Simulation summary

silica (space group P2_13) by LDA (remark: doubtful) => V/N 14 A^3/atom [experiment: volume 15.29 Å³/atom (diffraction)]
MnZn2O3 (space group Cm) by GGA-PBEsol => V/N 12 A^3/atom
CuBiSCl2 (space group Cmcm), -2% uniaxial strain along [010] by GGA-PBEsol (remark: doubtful: it relaxed to a cell whose proportions differ from the given one's by over 8%) => energy difference ΔE with respect to the unstrained lattice 0.764 meV/atom, uniaxial stress (+ tensile, − compressive) -0.579 GPa
Zr3VC4 (space group Pm-3m) by r2SCAN+rVV10 => DOS within ~0.2 eV of E_F 0.323 states/eV per atom
InAlN2 (space group P3m1), +3.6% shear strain between [1-100] and [0001] by GGA-PBE (remark: doubtful: the gap is so narrow that the bands may be inverted) => hole conductivity effective mass (directional harmonic mean) 0.488 mₑ
AuAlCl4 (space group C2/m) by GLLB-SC => effective mass of electrons 0.63 mₑ
HfVN2 (space group Pmmn) by GGA-PBE => DOS within ~0.2 eV of E_F 0.487 states/eV per atom, shear modulus (VRH average) 146.0 GPa, Hill Young's modulus E_H 372.1 GPa, Poisson's ratio (Hill) 0.274, v_L (polycrystal) 6.695 km s⁻¹, transverse elastic wave velocity in the polycrystal 3.735 km s⁻¹
Cs4BiNbBr12 (space group R-3m) by GGA-PBE => calculated lowest direct bandgap 0.523 eV